Simulation summary

cubic WZn$_4$O$_7$ [F$\bar{4}$3m] ((111) in-plane biaxial strain of +2%, no out-of-plane cell relaxation) was studied in DFT (PBE) (remark: doubtful: it includes the strain energy of another functional's geometry), where its energy relative to the unstrained cell equals -33.98 meV/atom.

A free-standing 2D crystal of iron selenide (under an in-plane biaxial strain of +1%) was studied in PET-OMAD-S (machine-learned potential) (remark: without LO-TO splitting), where its highest zone-center phonon equals 331 cm-1.

LaPbAlNbO6 [F-43m] (at 20 GPa) was studied in r2SCAN meta-GGA, where its volume equals 11.1 Å³/atom.

Pt3Fe2Ni [Pmm2] was studied in DFT (PBE), where its density of states within about 0.2 eV of the Fermi level equals 0.834 states/eV per atom, its spin polarisation near the Fermi level equals -27.42 % and its largest spin moment on one atom equals 2.925 μB.

cubic ruthenium [Fm$\bar{3}$m] was studied in r2SCAN meta-GGA, where its density of states within about 0.2 eV of the Fermi level equals 1.042 states/eV per atom, its mean Fermi velocity equals 7.072 10⁵ m/s, its shear modulus (Hill average) equals 198.3 GPa, its Young's modulus (Hill average) equals 496.7 GPa, its elastic constant C11 equals 507.4 GPa and its elastic constant C12 equals 247.8 GPa. Experiment gives Ru (P63/mmc) a shear modulus of 172 GPa and a Young's modulus of 414 GPa (static).

Within revPBE+D3(BJ), Cs2PbSnI6 [P4/m] (remark: doubtful: it includes the strain energy of another functional's geometry) is found to have a formation energy of -1.31 eV/atom.

Within HSE06@PBE, tetragonal SnZnO$_2$ [P4mm] is found to have a calculated smallest direct gap of 2.528 eV.

Within DFT-LDA, tetragonal Mn$_2$CsP$_2$ [I4/mmm] (spins antiparallel between neighbouring (100) planes) is found to have a density of states within about 0.4 eV of the Fermi level of 0.718 states/eV per atom and a largest spin moment on one atom of 2.622 μB. As measured, Mn2CsP2 (I4/mmm) has an ordered moment of 2.94 μB (for Mn, at 3.5 K, by neutron diffraction, on a powder).

Within MACE-MPA-0 (machine-learned potential), tetragonal AlKTe$_2$ [I4/mcm] ((001) in-plane biaxial strain of +2%) is found to have an energy relative to the unstrained cell of 2.635 meV/atom and a mean in-plane stress, positive in tension of 0.604 GPa.

low quartz (silica) was studied in r2SCAN+D3(BJ)-ATM, where its volume equals 12.4 Å³/atom. Experiment gives it a volume of 12.56 Å³/atom (298 K, diffraction).

Within GFN1-xTB (tight binding), B4N3P [Pmm2] is found to have a calculated smallest direct gap of 3.696 eV.

orthorhombic strontium hafnate [Imma] was studied in DFT (PBEsol), where its volume equals 13.4 Å³/atom.

monoclinic Fe$_7$ScO$_{12}$ [Cm] was studied in PBE+U, where its magnetic moment equals 0.25 μB/atom.

trigonal ordered In$_{0.5}$Ga$_{0.5}$Sb [P3m1] ([11$\bar{2}$0]–[1$\bar{1}$00] shear strain: +4.5%) was studied in DFT (PBEsol), where its energy relative to the unstrained cell equals 4.593 meV/atom and its shear stress equals 1.024 GPa.

trigonal ordered SnS$_{0.6}$Se$_{1.4}$ [P3m1] was studied in HSE06@PBE, where its calculated smallest direct gap equals 1.639 eV.

Within DFT (PBEsol), trigonal ordered Na$_{0.5}$Li$_{2.5}$As [P3m1] (remark: without LO-TO splitting) is found to have a highest zone-center phonon of 424 cm-1.

orthorhombic sodium germanate [Cmc2$_1$] (at a pressure of 20 GPa) was studied in DFT (PBEsol), where its volume equals 9.8 Å³/atom. As measured, Na2GeO3 (Cmc21) at ambient pressure has a volume of 13.78 Å³/atom (diffraction).

BaPbGe2O6 [P4/mmm] was studied in MACE-MPA-0 (machine-learned potential), where its elastic constant C44 equals 131.2 GPa.

Within PET-OMAD-S (machine-learned potential), Ga3AlN4 [P3m1] (+1.6% uniaxial strain along [0001], other dimensions held) is found to have an energy relative to the unstrained cell of 3.113 meV/atom and a uniaxial stress, positive in tension of 5.611 GPa.

PtPdNi2Si4 [Pm] (+1% biaxial strain in the (100) plane) was studied in CHGNet 0.3.0 (machine-learned potential), where its volume equals 13.8 Å³/atom.

tetragonal Al$_2$PtCo [P4/mmm] was studied in LDA (VWN), where its density of states within about 0.2 eV of the Fermi level equals 0.514 states/eV per atom, its mean Fermi velocity equals 4.317 10⁵ m/s, its spin polarisation near the Fermi level equals -8.26 % and its largest spin moment on one atom equals 0.559 μB.

Within MACE-MPA-0 (machine-learned potential), trigonal BeCdSSe [P3m1] is found to have an elastic constant C44 of 24.54 GPa, a Poisson's ratio (Hill average) of 0.325, a longitudinal speed of sound in a polycrystal of 4.431 km/s, a transverse speed of sound in a polycrystal of 2.255 km/s and an elastic Debye temperature of 270.7 K.

La2O2Te [I4/mmm] (+2% biaxial strain in the (001) plane, other dimensions held) was studied in HSE06 hybrid DFT, where its calculated smallest direct gap equals 3.040 eV.

Within HSE06@PBE, monoclinic zinc metasilicate [C2/m] is found to have a calculated smallest direct gap of 5.065 eV.

Within DFT (PBE), hexagonal Co$_3$Pd$_3$GeSi$_2$ [P$\bar{6}$] is found to have a formation energy of -0.42 eV/atom.

trigonal magnesium tin nitride [P3m1] ((0001) in-plane biaxial strain of -3%) was studied in DFT (PBE), where its strain normal to the (0001) plane equals 1.867 %.

Within PET-OMAD-S (machine-learned potential), tetragonal La$_2$LiNaSe$_4$ [P4/mmm] is found to have a shear modulus (Hill average) of 19.32 GPa, a Young's modulus (Hill average) of 50.90 GPa, an elastic constant C11 of 93.61 GPa, an elastic constant C12 of 20.33 GPa, an elastic constant C13 of 16.22 GPa and an elastic constant C33 of 127.9 GPa.

Within rVV10, trigonal chromium(III) chloride [P3$_2$12] (remark: doubtful: the cell's symmetry or starting geometry may have kept it from a lower structure) is found to have a lattice constant c of 18.49 Å and a density of 2.732 g/cm³. Experiment gives it a = 6, c = 17.3 Å (hexagonal CrCl3 type). Experiment gives CrCl3 (hexagonal) a density of 2.87 g/cm³ (298 K).

Bi2GaTlO6 [P-6m2] was studied in SevenNet-0+D3(BJ) (machine-learned potential) (remark: without LO-TO splitting), where its highest zone-center phonon equals 608 cm-1.

Within r2SCAN+D3(BJ), monoclinic Al$_8$Te$_3$Se$_3$S$_2$ [Pm] is found to have a hole mass (harmonic mean over directions) of 0.339 m_e.

orthorhombic antimony selenide [Pnma] was studied in DFT-LDA (remark: doubtful: it includes the strain energy of another functional's geometry), where its formation energy equals -0.24 eV/atom. Experimentally, it has a formation enthalpy of -127.7 kJ/mol (298 K).

trigonal ordered In$_{0.5}$Ga$_{0.5}$N [P3m1] was studied in GW (G0W0@PBEsol), where its calculated band gap equals 1.00 eV. As measured, In0.5Ga0.5N (alloy, wurtzite, P63mc) has a band gap of 1.75 eV (film, 295 K, optical absorption).